[HSE06+D3(BJ)] Sc3InN4 in R-3m: calculated smallest direct gap = 2.840 eV
[PBEsol] zinc-blende Si₀.₅Ge₀.₅ in F4̄3m, no. 216: longitudinal speed of sound in a polycrystal = 6.308 km/s, transverse speed of sound in a polycrystal = 3.772 km/s, elastic Debye temperature = 447.0 K
[PBEsol] In3GaSe4 in I422, -2.4% biaxial strain in the (110) plane: volume = 24.6 Å³ per atom
[PBE] LiAsZr₂O₆ in P4/mmm, no. 123: energy of formation = -2.04 eV per atom
[WC] SbNiO₃ in R3̄c, no. 167: calculated band gap = 0.00 eV
[r2SCAN] ordered Sn₀.₂Si₀.₃Ge₀.₅ in Imm2, no. 44, -1.5% uniaxial strain along [010]: longest distance from Si to its first shell of neighbours = 2.443 Å, mean transverse strain = 0.294 %
[rev-vdW-DF2] HgI in P6₃mc, no. 186: calculated band gap = 0.00 eV [measured: HgI (I4/mmm): band gap = 2.37 eV (at 300 K, by optical absorption, on a single crystal)]
[PBE] HfZrO4 in Pc, +1% uniaxial strain along [100], other dimensions held: calculated band gap = 3.81 eV
[PET-MAD-S 1.6 (machine-learned potential)] TaNbP2 in P-6: lowest optical phonon at the zone centre (negative if imaginary) = -87.42 cm⁻¹
[PBEsol] TlI-type AgCl in Cmcm: mean electronic relative permittivity = 5.951, long-wavelength refractive index (mean over directions) = 2.439 [measured: AgCl (Fm-3m): electronic permittivity = 4 (square of refractive index), refractive index = 1.98 (approximate, over main infrared transmission range)]
[revTPSS] ZnCdAl in P4mm, no. 99 (remark: doubtful: it includes the strain energy of another functional's geometry): energy of formation = 0.12 eV per atom
[PET-OMat-S (machine-learned potential)] rhombohedral BaTiO₃: volume = 13.6 Å³ per atom [measured: volume = 12.84 Å³/atom (diffraction)]
[r²SCAN+D3(BJ)] ordered Ga₀.₅Al₀.₅N in Pmc2₁, no. 26: calculated band gap = 3.56 eV
[PBE+D3(BJ)] ordered SnS₁.₅Te₀.₅ in C2, no. 5, at 1 GPa: calculated band gap = 1.32 eV
[PBEsol] CdZnS2 in P3m1, +1% uniaxial strain along [0001]: volume = 21.9 Å³ per atom
[PBEsol] LaGaO₃ in Pm3̄m, no. 221, at 6 GPa: calculated band gap = 3.32 eV [measured: LaGaO3 (Pnma) at ambient pressure: band gap = 4.4 eV]
[PBE] Ba₂PbO₄ in Pbam, no. 55: calculated band gap = 1.30 eV [measured: Ba2PbO4 (I4/mmm): band gap = 1.45 eV (powder, diffuse reflectance)]
[PBEsol] ZnSiO3 in R3c: hole mass (harmonic mean over directions) = 1.998 m_e
[PET-MAD-S 1.6 (machine-learned potential)] Si5GeP8 in Cc: bulk modulus = 63 GPa
[PBEsol] HgZnSeTe in Pmm2, no. 25: lowest optical phonon at the zone centre (negative if imaginary) = 28.05 cm⁻¹
[PBEsol] BaSrZr₂O₆ in Pmm2, no. 25: volume = 14.4 Å³ per atom
[PET-MAD-S 1.6 (machine-learned potential)] ordered Cs₀.₅K₀.₅Cl in Cmcm, no. 63: energy of formation = -2.22 eV per atom
[LDA] Sb2RuCoO6 in P4mm, at 2 GPa (remark: doubtful: it relaxed to a cell whose proportions differ from the given one's by over 8%): density of states within about 0.2 eV of the Fermi level = 0.552 states/eV per atom, largest spin moment on one atom = 0.001 μB
[revPBE] NaSnP in P6₃mc, no. 186: calculated smallest direct gap = 1.367 eV